Simulation summary

With r2SCAN, from the optical spectrum, we obtain for MgPdZn2 (Fm-3m) a plasma energy of the free electrons of 8.56 eV.
Calculations on NaPdIn2 (#123) with r²SCAN yield a magnetic moment of 0.00 μB per atom.
Calculations on ZrBe2H (#187) with r²SCAN yield a phonon-limited resistivity at 300 K of 13.6 μΩ cm.
Calculations on Ba3Ti3O6(BO3)2 (#157) with r²SCAN yield an electronic permittivity of 4.33, a lowest optical vibration at Γ of 73 cm⁻¹, a highest vibration at Γ, with the longitudinal shift of 1375 cm⁻¹ and a mean frequency of the polar vibrations of 136 cm⁻¹.
Calculations on CaCuZnSi2 (#119) with r2SCAN+rVV10, from the Fermi surface yield a mean plasma frequency of 4.96 eV.
With r2SCAN+rVV10, we obtain for Tl3BiBr6 (#84) a formation energy of -0.92 eV per atom.
With r2SCAN+rVV10, we obtain for KIBr2Cl2 (#69) a magnetic moment of 0.00 μB per atom.
Measurements on MgTl (Pm-3m) find a volume of 23.88 Å³/atom (diffraction). Calculations on MgTl (#166) with r²SCAN yield a volume of 24.3 Å³ per atom.